Calculated properties

ZrIr2Au (P4/mmm), +1% uniaxial strain along [001] by vdW-DF -> N(E) within ~0.2 eV of EF 0.777 states/eV per atom, mean Fermi velocity ⟨vF⟩ 3.368 10⁵ m/s
cubic Ba₂FePtZn₆ (Fm3̄m, no. 225), P = 4 GPa by LDA -> N(E) within ~0.2 eV of EF 0.498 states/eV per atom
tetragonal CNTiZr (P4/mmm, no. 123) by WC -> N(E) within ~0.2 eV of EF 0.306 states/eV per atom, mean Fermi velocity ⟨vF⟩ 6.511 10⁵ m/s
YRu3B2 (P6/mmm) by PBEsol -> N(E) within ~0.2 eV of EF 0.631 states/eV per atom
FeAgO4 (I-4) by r2SCAN -> N(E) within ~0.2 eV of EF 0.348 states/eV per atom, largest local magnetic moment (spin contribution) 1.101 μ_B
cubic MnO₆ReSr₂ (Fm3̄m, no. 225) by r2SCAN-L (remark: doubtful) -> N(E) within ~0.2 eV of EF 0.369 states/eV per atom, near-EF spin polarization -16.10 %, largest local magnetic moment (spin contribution) 2.978 μ_B
CaIn2 (R-3m) by MN15-L -> N(E) within ~0.2 eV of EF 0.454 states/eV per atom, mean Fermi velocity ⟨vF⟩ 7.150 10⁵ m/s
tetragonal Co₂Si₂Y (I4/mmm, no. 139) by AM05 -> N(E) within ~0.2 eV of EF 0.577 states/eV per atom
cubic MoTiV₂ (Fm3̄m, no. 225) by MS0 -> N(E) within ~0.2 eV of EF 1.808 states/eV per atom, mean Fermi velocity ⟨vF⟩ 3.540 10⁵ m/s
rhombohedral Co₂NiPt₂ (R3m, no. 160) by r2SCAN -> N(E) within ~0.2 eV of EF 0.751 states/eV per atom, near-EF spin polarization -61.55 %, largest local magnetic moment (spin contribution) 2.229 μ_B
rhombohedral Al₄RhRu₂ (R3̄m, no. 166) by optB86b-vdW -> N(E) within ~0.2 eV of EF 0.420 states/eV per atom
cubic Mg₂OSc₆ (Fm3̄m, no. 225) by HSE12s -> N(E) within ~0.2 eV of EF 0.753 states/eV per atom
rhombohedral CoH₆Sn (R3̄, no. 148) by PBEsol -> N(E) within ~0.2 eV of EF 0.150 states/eV per atom, elastic modulus C11 83.21 GPa, elastic modulus C12 30.88 GPa, elastic modulus C13 24.23 GPa, elastic modulus C33 137.7 GPa, elastic modulus C44 13.17 GPa
cubic IrPt₃ (Pm3̄m, no. 221) by rMS-RPBEl (remark: doubtful) -> N(E) within ~0.2 eV of EF 1.496 states/eV per atom, mean Fermi velocity ⟨vF⟩ 3.371 10⁵ m/s
orthorhombic IrRhV₂ (Cmmm, no. 65), +3.6% shear, axes [100] and [001] by v2-sregTM -> N(E) within ~0.2 eV of EF 0.628 states/eV per atom
cubic CoHfIrSc (F4̄3m, no. 216), biaxially strained by -1% in the (110) plane by r2SCAN -> N(E) within ~0.2 eV of EF 0.311 states/eV per atom, mean Fermi velocity ⟨vF⟩ 5.049 10⁵ m/s, near-EF spin polarization 68.87 %, largest local magnetic moment (spin contribution) 1.428 μ_B
tetragonal AlAu₅ (P4/mmm, no. 123), biaxially strained by +0.8% in the (001) plane by r2SCAN+D3(BJ) -> N(E) within ~0.2 eV of EF 0.279 states/eV per atom
VRh (P4/mmm), -1% uniaxial strain along [100] by r2SCAN+SOC -> N(E) within ~0.2 eV of EF 1.030 states/eV per atom, mean Fermi velocity ⟨vF⟩ 4.605 10⁵ m/s, strain energy per atom 1.387 meV per atom, σ (uniaxial, tension positive) -3.592 GPa
NiGe (F-43m) by BEEF-vdW -> N(E) within ~0.2 eV of EF 0.564 states/eV per atom, mean Fermi velocity ⟨vF⟩ 7.309 10⁵ m/s, relative energy E_rel (reference: P213 structure) 407.0 meV per atom
Cr3B4 (Immm), at 12 GPa by r2SCAN-L -> N(E) within ~0.2 eV of EF 0.618 states/eV per atom
orthorhombic Au₂Co₃Mn₂NNi (Fmm2, no. 42), biaxially strained by -2.25% in the (001) plane by r2SCAN -> N(E) within ~0.2 eV of EF 0.523 states/eV per atom, near-EF spin polarization -22.26 %, largest local magnetic moment (spin contribution) 3.289 μ_B, strain energy per atom 9.558 meV per atom, mean biaxial stress (tension positive) -6.092 GPa
TiVO4 (I-4m2), +1.5% biaxial strain in the (001) plane, other dimensions held by PBEsol -> N(E) within ~0.2 eV of EF 0.545 states/eV per atom, near-EF spin polarization 91.12 %, largest local magnetic moment (spin contribution) 0.931 μ_B, strain energy per atom 7.263 meV per atom, mean biaxial stress (tension positive) 7.232 GPa
tetragonal neodymium cuprate (I4/mmm, no. 139), P = 6 GPa by PBEsol -> N(E) within ~0.2 eV of EF 1.657 states/eV per atom, near-EF spin polarization 95.53 %, largest local magnetic moment (spin contribution) 2.699 μ_B; vs experimental value: Nd2CuO4 (I4/mmm) at ambient pressure: ordered moment 1.3 μB (for Nd, 0.4 K, neutron diffraction)
tetragonal GeInTe₂ (P4/mmm, no. 123) by HSE06 -> N(E) within ~0.2 eV of EF 0.383 states/eV per atom, mean Fermi velocity ⟨vF⟩ 6.637 10⁵ m/s
trigonal Al₂Au₂Ni₂TaZr (P3m1, no. 156) by LDA -> N(E) within ~0.2 eV of EF 0.458 states/eV per atom
monoclinic AgBi₂Sb (P2/m, no. 10), lattice fixed to that of AgSn₂Sb by BEEF-vdW -> N(E) within ~0.2 eV of EF 0.461 states/eV per atom, mean Fermi velocity ⟨vF⟩ 7.724 10⁵ m/s
tetragonal neptunium tetrafluoride (I4₁/amd, no. 141) by PBEsol (remark: doubtful) -> N(E) within ~0.2 eV of EF 1.277 states/eV per atom, near-EF spin polarization 100 %
D03 Fe₃Ge, biaxially strained by +2% in the (110) plane by r2SCAN -> N(E) within ~0.2 eV of EF 0.711 states/eV per atom, mean Fermi velocity ⟨vF⟩ 3.937 10⁵ m/s, near-EF spin polarization -45.31 %, largest local magnetic moment (spin contribution) 2.641 μ_B; vs experimental value: unstrained Fe3Ge (Pm-3m): ordered moment 2.2 μB (for Fe, by magnetisation measurements)
Zr2ScRu3 (Immm) by PBEsol -> N(E) within ~0.2 eV of EF 0.684 states/eV per atom
inverse Heusler CoFe₂Ge, biaxially strained by +2% in the (110) plane by LDA -> N(E) within ~0.2 eV of EF 0.536 states/eV per atom, mean Fermi velocity ⟨vF⟩ 3.424 10⁵ m/s, near-EF spin polarization 20.51 %, largest local magnetic moment (spin contribution) 2.513 μ_B, magnetocrystalline anisotropy energy E_MCA (positive favors an easy axis) -0.018 meV per atom, volumetric magnetocrystalline anisotropy Kmc (positive for easy axis, negative for easy plane) -0.263 MJ/m³
Hf4ZnIn3 (I4/mmm) by BEEF-vdW -> N(E) within ~0.2 eV of EF 0.728 states/eV per atom
cubic CGaTi₃ (Pm3̄m, no. 221), biaxially strained by -3% in the (001) plane by HSE06 -> N(E) within ~0.2 eV of EF 0.455 states/eV per atom, strain energy per atom 35.19 meV per atom, mean biaxial stress (tension positive) -14.22 GPa